{"compound": "ZrMg2", "space_group": "Fd-3m", "method": "MACE-MPA-0 (machine-learned potential)", "enthalpy of formation [eV atom⁻¹]": 0.1}
{"compound": "zinc-blende Si0.5Ge0.5", "space_group": "F-43m", "method": "r²SCAN+rVV10", "calculated band gap [eV]": 0.7, "expt.": "Si0.5Ge0.5 (alloy, amorphous): optical gap = 1.43 eV (film, hydrogenated a-Si,Ge:H, about 50 at.% Ge, magnetron sputtered, Tauc plot)"}
{"compound": "Hf2ZrMoO8", "space_group": "Pmm2", "method": "GGA-PBE", "net magnetic moment μ [μ_B/atom]": 0.2}
{"compound": "Ca3BiVO7", "space_group": "I4mm", "method": "GGA-PBE", "atomic volume [A^3/atom]": 14}
{"compound": "Cu3Se2", "space_group": "Cmm2", "system": "-3.6% biaxial strain in the (001) plane, other dimensions held", "method": "r²SCAN", "density of states within about 0.2 eV of the Fermi energy [states/eV per atom]": 0.777, "strain energy [meV atom⁻¹]": 26.12, "mean in-plane normal stress in the tension-positive convention [GPa]": -7.009}
{"compound": "RuFeS4", "space_group": "P2/m", "system": "+1% biaxial strain in the (010) plane", "method": "SevenNet-l3i5 (machine-learned potential)", "atomic volume [A^3/atom]": 15}
{"compound": "BC2N", "space_group": "P222_1", "system": "-2.4% biaxial strain in the (010) plane", "method": "GGA-PBE", "strain energy [meV atom⁻¹]": 21.31, "mean in-plane normal stress in the tension-positive convention [GPa]": -25.05}
{"compound": "In2Ga5N7", "space_group": "I-4m2", "system": "-0.8% biaxial strain in the (001) plane", "method": "GGA-PBEsol", "atomic volume [A^3/atom]": 12}
{"compound": "ordered Cd0.5Hg0.5Se", "space_group": "P3m1", "system": "-4.5% biaxial strain in the (11-20) plane", "method": "GGA-PBEsol", "perpendicular strain ε⊥ along the (11-20) normal [%]": 5.647}
{"compound": "ZrSnSe4", "system": "isolated sheet", "method": "revPBE", "workfunction [eV]": 5.8}
{"compound": "B2 NiAl", "space_group": "Pm-3m", "method": "revTPSS", "density of states within about 0.2 eV of the Fermi energy [states/eV per atom]": 0.412, "mean Fermi speed [10⁵ m/s]": 7.364, "G_Hill [GPa]": 80.99, "Young's modulus (Voigt–Reuss–Hill average) [GPa]": 210.5, "elastic stiffness c11 [GPa]": 224.9, "elastic stiffness c12 [GPa]": 150.3, "expt.": "shear modulus = 71.5 GPa (B2, 298 K), Young's modulus = 184 GPa (293 K), C11 = 204.6 GPa (single crystal), C12 = 143 GPa (B2, single crystal, 298 K)"}
{"compound": "Cd3TeS2", "space_group": "Cmc2_1", "system": "+3.6% uniaxial strain along [100]", "method": "GGA-PBEsol", "atomic volume [A^3/atom]": 28}
{"compound": "CaCu5-type lanthanum pentanickel", "system": "+1% biaxial strain in the (0001) plane, other dimensions held", "method": "DFT-LDA", "calculated band gap [eV]": 0.0, "expt.": "unstrained LaNi5 (P6/mmm): band gap = 0 eV (a metal, no gap)"}
{"compound": "AlB2-type chromium diboride", "system": "at 8 GPa", "method": "r²SCAN", "remark": "doubtful", "atomic volume [A^3/atom]": 8, "expt.": "CrB2 (P6/mmm) at ambient pressure: volume = 7.82 Å³/atom (diffraction)"}
{"compound": "C", "space_group": "Fd-3m", "method": "HSE", "calculated band gap [eV]": 5.4, "expt.": "band gap = 5.5 eV (diamond, 300 K)"}
{"compound": "Cr3Si-type Ti3Pt", "method": "GGA-PBEsol", "density of states within about 0.2 eV of the Fermi energy [states/eV per atom]": 1.243}
{"compound": "CuCo2O2S2", "space_group": "Imma", "system": "+1% uniaxial strain along [001]", "method": "LAK", "remark": "doubtful", "density of states within about 0.4 eV of the Fermi energy [states/eV per atom]": 0.428}
{"compound": "arsenic pentafluoride (AsF5)", "space_group": "I4/m", "system": "+0.8% biaxial strain in the (001) plane", "method": "PBE+D3(BJ)", "strain energy [meV atom⁻¹]": -0.495, "mean in-plane normal stress in the tension-positive convention [GPa]": 0.155}
{"compound": "ordered Ge0.5Si0.5O2", "space_group": "P312", "method": "r²SCAN", "atomic volume [A^3/atom]": 17}
{"compound": "AlB6N4As3", "space_group": "Cm", "method": "GFN1-xTB (tight binding)", "density of states within about 0.4 eV of the Fermi energy [states/eV per atom]": 0.165}
{"compound": "LaBiFe2O6", "space_group": "R3", "system": "-1% biaxial strain in the (0001) plane", "method": "DFT-LDA", "largest local spin magnetic moment μ_spin [Bohr magnetons]": 3.845}
{"compound": "molybdenum diboride (MoB2)", "space_group": "P6_3/mmc", "system": "+0.75% uniaxial strain along [1-100]", "method": "PET-MAD-S 1.6 (machine-learned potential)", "atomic volume [A^3/atom]": 9, "expt.": "unstrained MoB2 (P6/mmm): volume = 8.36 Å³/atom (diffraction)"}
{"compound": "Al5InTe3Se3", "system": "isolated sheet, +2% biaxial strain in its plane", "method": "DFT-LDA", "remark": "doubtful", "conduction band minimum below the vacuum level [eV]": 3.9}
{"compound": "ordered Cd0.5Zn0.5O", "space_group": "Cm", "system": "P1 order with 54% unlike pairs", "method": "MACE-MPA-0 (machine-learned potential)", "enthalpy of formation [eV atom⁻¹]": -1.3}